- YLa$_2$SbP (Pmc2$_1$, orthorhombic): r²SCAN lattice constant a 4.282 Å, lattice constant b 8.216 Å, lattice constant c 8.188 Å, density 5.988 g/cm³, mean distance to the nearest neighbour 3.060 Å
- LiCoCl3 (Cmc21), spins ferromagnetic: r²SCAN+D3(BJ) lattice constant a 3.648 Å, lattice constant b 19.06 Å, lattice constant c 6.048 Å, density 2.720 g/cm³, mean distance to the nearest neighbour 2.282 Å
- AlGa$_2$Mn$_5$ (I4/mmm, tetragonal): GGA-PBEsol (remark: not the ground state) lattice constant a 3.771 Å, lattice constant c 13.71 Å, density 7.514 g/cm³, mean distance to the nearest neighbour 2.530 Å
- Zr2Ni2GeSb (I-42d): r²SCAN lattice constant a 5.998 Å, lattice constant c 11.95 Å, density 7.638 g/cm³, mean distance to the nearest neighbour 2.556 Å
- X2-Sc$_2$SiO$_5$ (C2/c, monoclinic), -0.75% biaxial strain parallel to (001): r²SCAN lattice constant a 13.60 Å, lattice constant b 6.390 Å, lattice constant c 10.04 Å, density 3.509 g/cm³, mean distance to the nearest neighbour 1.770 Å, shortest distance from O to its first shell of neighbours 1.618 Å; vs experimental value: unstrained Sc2SiO5 (C2/c): density = 3.49 g/cm³
- Fe3SnTe2 (P63/mmc): rVV10 lattice constant a 4.288 Å, lattice constant c 16.31 Å, density 6.922 g/cm³, mean distance to the nearest neighbour 2.534 Å
- Al6NP4As (P3m1): HSE lattice constant a 3.772 Å, lattice constant c 18.55 Å, density 2.722 g/cm³, mean distance to the nearest neighbour 2.256 Å, shortest distance from Al to its first shell of neighbours 1.880 Å, longest distance from Al to its first shell of neighbours 2.423 Å
- NaNCO (R3m, rhombohedral), -1.2% biaxial strain parallel to (0001): GGA-PBEsol lattice constant a 3.564 Å, lattice constant c 15.19 Å, density 1.938 g/cm³, mean distance to the nearest neighbour 1.508 Å, shortest distance from Na to its first shell of neighbours 2.422 Å, longest distance from Na to its first shell of neighbours 2.469 Å; vs experimental value: unstrained NaNCO (F5_1 type, R3m): density = 1.937 g/cm³; unstrained NaNCO (R3m): a = 3.576, c = 15.1 Å
- NaFeF3 (Cmcm), +2% uniaxial strain along [010]: GGA-PBEsol lattice constant a 2.905 Å, lattice constant b 10.67 Å, lattice constant c 7.417 Å, density 3.926 g/cm³, mean distance to the nearest neighbour 2.111 Å, shortest distance from Fe to its first shell of neighbours 2.023 Å; vs experimental value: NaFeF3 (Cmcm): a = 3.138, b = 10.209, c = 7.459 Å (on the paper's own axes)
- Zn$_2$Pb$_2$S$_3$Te (Amm2, orthorhombic), at 2 gigapascals: HSE lattice constant a 4.067 Å, lattice constant b 9.035 Å, lattice constant c 11.69 Å, density 5.944 g/cm³, mean distance to the nearest neighbour 2.522 Å, shortest distance from Pb to its first shell of neighbours 2.776 Å
- La$_4$O$_3$ (I4/mmm, tetragonal), +0.5% biaxial strain parallel to (001): r²SCAN lattice constant a 5.154 Å, lattice constant c 10.50 Å, density 7.186 g/cm³, mean distance to the nearest neighbour 2.562 Å, shortest distance from La to its first shell of neighbours 2.540 Å, longest distance from La to its first shell of neighbours 2.625 Å
- Nb3Si2 (P4/mbm): r²SCAN lattice constant a 6.730 Å, lattice constant c 3.506 Å, density 7.005 g/cm³, mean distance to the nearest neighbour 2.536 Å